DFT results

Compound  Symmetry  Functional  Result  observed
LiAuBr4  P-42c  HSE  calculated smallest direct gap 2.23 eV; volumetric mass density 4.46 g/cc; energy relative to competing phases 37 meV atom⁻¹  -
Th2N2Te3  Immm  HSE  calculated smallest direct gap 0.54 eV  -
MnTiBr$_{5}$ (manganese titanium bromide)  C2/m  r2SCAN+U+rVV10  calculated smallest direct gap 1.95 eV  -
Sc$_{2}$ZrC$_{2}$Cl$_{2}$  R$\bar{3}$m  HSE  calculated smallest direct gap 0.60 eV  -
Ba2SeCl2  P-3m1  HSE  calculated smallest direct gap 4.34 eV  -
LaBiO$_{2}$Cl$_{2}$  P2$_{1}$/m  r2SCANh  calculated smallest direct gap 4.96 eV; volumetric mass density 6.43 g/cc; energy relative to competing phases -14 meV atom⁻¹  -
GeTe  Pnma  HSE  calculated smallest direct gap 0.82 eV  -
TlCuZrS$_{3}$ (thallium copper zirconium sulfide)  Cmcm  HSE  calculated smallest direct gap 1.57 eV  -
RbCaAs (rubidium calcium arsenide)  P$\bar{6}$m2  HSE  calculated smallest direct gap 0.72 eV  -
Rb$_{2}$Sr$_{4}$PbBi$_{2}$ intermetallic  I4/mmm  HSE  calculated smallest direct gap 0.87 eV  -
hexagonal Gd2O3  P-3m1  HSE  calculated smallest direct gap 5.83 eV; volumetric mass density 8.47 g/cc  Gd2O3 (C2/m): optical gap = 5.1 eV (roughly, at an unstated temperature, by electron energy-loss spectroscopy, on a thinned polycrystal); Gd2O3 (Ia-3): density = 7.61 g/cm³
lithium niobate (LiNbO$_{3}$)  Cm  HSE  calculated smallest direct gap 3.55 eV  LiNbO3 (R3c): smallest direct gap = 3.9 eV (single crystal, 298 K, direct transition)
Lu$_{2}$CI$_{2}$  Ibam  HSE  calculated smallest direct gap 2.07 eV  -
Cs$_{2}$NaFeBr$_{6}$ (cesium sodium iron bromide)  Fm$\bar{3}$m  r2SCAN+rVV10  calculated smallest direct gap 1.22 eV  -
HgCdAsBr  Pmma  HSE  calculated smallest direct gap 1.99 eV  -
LiCd$_{2}$AlS$_{4}$ (lithium cadmium aluminum sulfide)  P$\bar{3}$m1  HSEsol  calculated smallest direct gap 2.45 eV; volumetric mass density 4.11 g/cc; energy relative to competing phases 108 meV atom⁻¹  -